Simulation summary

1. Sb2O5 (Cmmm): MACE-MPA-0 (machine-learned potential) volume 14 Å³/atom [measured: Sb2O5 (C2/c): volume 11.37 Å³/atom (diffraction)]
2. RuNiAl2 (P4/mmm): SevenNet-0 (machine-learned potential) formation energy -0.7 eV/atom
3. Al2PAs (R3m), +2.4% biaxial strain in the (0001) plane: GGA-PBEsol energy relative to the unstrained cell 12.88 meV/atom, mean in-plane stress, positive in tension 3.840 GPa
4. Li₄PH (No. 88): r2SCAN+D4 static dielectric constant 15
5. AlY₃Si₆N₈O₆ (No. 8): GGA-PBEsol volume 11 Å³/atom
6. Co₃Fe (No. 65): GGA-PBE magnetic moment 1.8 μB/atom
7. Sn₃Cd₄Ni₃ (No. 229): GGA-PBE formation energy 0.0 eV/atom
8. Zn2HgSn (Cm): MACE-MPA-0 (machine-learned potential) volume 22 Å³/atom
9. MoTe₂, 2D form, +0.8% uniaxial strain in its plane, at right angles to a shortest lattice vector: GGA-PBEsol (remark: without LO-TO splitting) highest zone-center phonon 295 cm-1
10. CaHI, 2D form: PBE+SOC electron effective mass 0.46 m_e
11. ordered NiSi₀.₇₅Ge₀.₂₅ (No. 6), +1% uniaxial strain along [100]: GFN1-xTB (tight binding) (remark: doubtful: it relaxed to a cell whose proportions differ from the given one's by over 8%) volume 14 Å³/atom
12. NbCrN2 (P-6m2): MACE-MPA-0 (machine-learned potential) elastic constant C44 92.67 GPa